Simulation summary

| Formula | Space group | System | Method | Result | experiment |
|---|---|---|---|---|---|
| ordered Mg0.25Cd0.25Zn0.5S | No. 6 | (001)-plane biaxial strain: +3%, cell clamped out of plane | GLLB-SC | theoretical band gap 3.20 eV | - |
| SnGe3O8 | Cmmm | +2.4% uniaxial strain along [010], other dimensions held | PBE+D3 | directionally averaged hole effective mass (harmonic mean) 1.441 m₀ | - |
| TaMoS4 (tantalum molybdenum sulfide) | No. 187 | - | DFT-LDA | lowest zone-center optical phonon frequency (negative if imaginary) 32.12 cm⁻¹ | - |
| CuAu-ordered AlInAs2 | P-4m2 | - | HSE06@PBE | theoretical band gap 1.40 eV | - |
| CsCl-type RuHf | - | - | rev-vdW-DF2 | atomic volume 16.9 Å^3/atom | volume = 16.77 Å³/atom (diffraction) |
| intermetallic MnFeNi6 | No. 123 | - | DFT-LDA | net spin moment 1.18 μB/atom | - |
| HfSSe | - | nanosheet | hybrid DFT (HSE06) | theoretical minimum direct band gap 1.450 eV | - |
| Be3Zn3S4Se2 | No. 8 | +1% [001] uniaxial strain, lateral dimensions fixed | GLLB-SC | theoretical band gap 4.39 eV | - |
| rhombohedral Bi | No. 166 | - | PW91 | highest Γ-point phonon frequency of the simulation cell 104.9 cm⁻¹ | - |
| RuCu2Al6 | P-3m1 | - | DFT (PBEsol) | electronic DOS in a window of about ±0.2 eV centered on the Fermi energy 0.384 states/eV per atom | - |
| ordered Si0.5Ge0.5 | No. 156 | under 3 GPa pressure | Tersoff (force field) | atomic volume 20.6 Å^3/atom | - |
| TiSnSe4 (titanium tin selenide) | No. 10 | under 4 GPa pressure | PBE+D3(BJ) | electronic DOS in a window of about ±0.2 eV centered on the Fermi energy 0.277 states/eV per atom | - |
| Fe9NiPtPd | Pm | - | DFT-LDA | net spin moment 2.09 μB/atom | - |
| LiCaN | Pnma | - | DFT (PBEsol) | static relative permittivity 13.0 | - |
| ordered ZrGa1.5Al1.5 | No. 119 | (001)-plane biaxial strain: +1.6%, cell clamped out of plane | DFT (PBE) | electronic DOS in a window of about ±0.2 eV centered on the Fermi energy 0.275 states/eV per atom | - |
| Y3Sc3GaN7 | R3m | - | PET-OMat-S (machine-learned potential) | Voigt–Reuss–Hill shear modulus 92.48 GPa; VRH Young's modulus 235.2 GPa; stiffness matrix element C11 319.6 GPa; stiffness matrix element C12 114.8 GPa; stiffness matrix element C13 81.24 GPa; stiffness matrix element C33 350.7 GPa | - |